DFT results

We ran HSE12s on ordered Hf1.5Ti0.5Pd (P4mm, No. 99) and found that its lowest zone-center optical phonon frequency (negative if imaginary) is 56.14 cm⁻¹.
When CoAlF6 (R-3, No. 148) is calculated with MACE-MPA-0 (machine-learned potential), the lowest zone-center optical phonon frequency (negative if imaginary) is 78.65 cm⁻¹.
We ran PBEsol on Al3PAsSb (Cm, No. 8) (1.5 GPa) and found that its lowest zone-center optical phonon frequency (negative if imaginary) is 69.86 cm⁻¹, its average κL at 300 K is 27.43 W/(m K) and its direction-averaged lattice contribution to the thermal conductivity at 300 K with every element isotopically pure is 27.80 W/(m K).
When WRuCo2 (P4/mmm) is calculated with HSE06, the lowest zone-center optical phonon frequency (negative if imaginary) is 132.0 cm⁻¹.
When SnBaSeO6 (P312, No. 149) is calculated with r2SCAN, the lowest zone-center optical phonon frequency (negative if imaginary) is 95.27 cm⁻¹, the mean high-frequency relative permittivity is 3.351, the direction-averaged n(0) is 1.831 and the optical anisotropy Δn (ne − no) is -0.131.
We ran PET-MAD-S 1.6 (machine-learned potential) on B4PAsSb2 (Pmm2, No. 25) (4 GPa) and found that its lowest zone-center optical phonon frequency (negative if imaginary) is 113.3 cm⁻¹.
When GeO2 (Pa-3) is calculated with r2SCAN, the lowest zone-center optical phonon frequency (negative if imaginary) is 192.6 cm⁻¹.
We ran PBEsol on Mg4Na2Cs2As3P (I4mm, No. 107) (4 GPa) and found that its lowest zone-center optical phonon frequency (negative if imaginary) is 60.37 cm⁻¹.
When SnZn2Al3 (P4/mmm, No. 123) is calculated with SOGGA, the lowest zone-center optical phonon frequency (negative if imaginary) is 17.98 cm⁻¹.
When VGaO4 (F-43m, No. 216) is calculated with r2SCAN, the lowest zone-center optical phonon frequency (negative if imaginary) is -58.65 cm⁻¹, the mean high-frequency relative permittivity is 2.603, the direction-averaged n(0) is 1.613 and the optical anisotropy Δn (ne − no) is 0.000.
We ran r2SCAN on CaO (-1.6% strain applied along the [110] axis) and found that its lowest zone-center optical phonon frequency (negative if imaginary) is 274.1 cm⁻¹, its mean high-frequency relative permittivity is 3.528 and its direction-averaged n(0) is 1.878. As measured, unstrained CaO (Fm-3m) has an electronic permittivity of 3.27 and a refractive index of 1.837 (at 600 nm).
When Al2Hf3B4 (R32, No. 155) (+1.6% strain applied along the [1-100] axis) is calculated with PET-OMAD-S (machine-learned potential), the lowest zone-center optical phonon frequency (negative if imaginary) is 107.0 cm⁻¹.
We ran PBEsol on Sn3Pb3SeS5 (Cm, No. 8) ((100) biaxial strain, ε = +1.5%) and found that its lowest zone-center optical phonon frequency (negative if imaginary) is 42.78 cm⁻¹.
When HfNH (F-43m, No. 216) is calculated with HSE06 (remark: doubtful), the lowest zone-center optical phonon frequency (negative if imaginary) is 388.2 cm⁻¹.
We ran PBEsol on In2Cu2Se3S (C2, No. 5) (4 GPa) and found that its lowest zone-center optical phonon frequency (negative if imaginary) is 50.80 cm⁻¹.
When Co2HfSi2 (I4/mmm) is calculated with HSE06, the lowest zone-center optical phonon frequency (negative if imaginary) is 141.7 cm⁻¹.
When AuPd2Zr (I4/mmm, No. 139) (20 GPa) is calculated with HSE06, the lowest zone-center optical phonon frequency (negative if imaginary) is 147.8 cm⁻¹.
When SnGe3Si2N8 (R3m, No. 160) is calculated with r2SCAN, the lowest zone-center optical phonon frequency (negative if imaginary) is 148.2 cm⁻¹, the average κL at 300 K is 21.50 W/(m K), the phonon thermal conductivity κph in the plane normal to c at 300 K is 21.17 W/(m K), the κL along the c axis at 300 K is 22.16 W/(m K) and the direction-averaged lattice contribution to the thermal conductivity at 300 K with every element isotopically pure is 22.33 W/(m K).
When ordered Ba0.5Ca0.5As (P-6m2, No. 187) is calculated with LDA, the lowest zone-center optical phonon frequency (negative if imaginary) is 96.15 cm⁻¹.
When Re2V (I4/mmm, No. 139) is calculated with PET-OMat-S (machine-learned potential), the lowest zone-center optical phonon frequency (negative if imaginary) is 132.6 cm⁻¹.
We ran CHGNet 0.3.0 (machine-learned potential) on ordered CdS0.5Se0.5 (I4_1/amd, No. 141) ((001) biaxial strain, ε = +1.5%) and found that its lowest zone-center optical phonon frequency (negative if imaginary) is -148.9 cm⁻¹.
We ran PET-OMat-S (machine-learned potential) on AuV2 (C2/m, No. 12) (-2.4% strain applied along the [001] axis) and found that its lowest zone-center optical phonon frequency (negative if imaginary) is 92.50 cm⁻¹.
When YAcNa2S4 (P2/m, No. 10) (4.5 GPa) is calculated with r2SCAN, the lowest zone-center optical phonon frequency (negative if imaginary) is 61.37 cm⁻¹.
When BaS3 (Aea2) is calculated with PBEsol, the lowest zone-center optical phonon frequency (negative if imaginary) is 46.62 cm⁻¹.